First-principles data

indium monophosphide (110), 8.3 Å thick layer; DFT (PBE); electron affinity 3.89 eV; vs expt.: electron affinity = 4.38 eV (single crystal, (110) face, photoelectric threshold minus gap)
hexagonal WMoSe2Te2 (P-6m2, hexagonal), Sb atom occupying a Mo lattice site (SbMo), site fraction 1/4; r2SCAN meta-GGA (remark: doubtful: it includes the strain energy of another functional's geometry); ΔE_sub 3.44 eV
tetragonal Na2SrV4O12 (P4/nbm, tetragonal); DFT (PBE); cell volume per atom 15.4 Å³/atom; vs expt.: volume = 14.77 Å³/atom (diffraction)
trigonal BaSr2Hg3 (P-3m1, trigonal); SevenNet-l3i5 (machine-learned potential); cell volume per atom 34.4 Å³/atom